Computed values

compound  space group  case  functional  result  measured
Ga2BAl3N6  No. 157  -1% biaxial strain parallel to (0001)  HSE06@PBE  calculated smallest direct gap 4.905 eV  -
wurtzite MgTe  -  -  PET-OMat-S (machine-learned potential)  volume 34.5 Å³/atom  volume 33.00 Å³/atom (diffraction)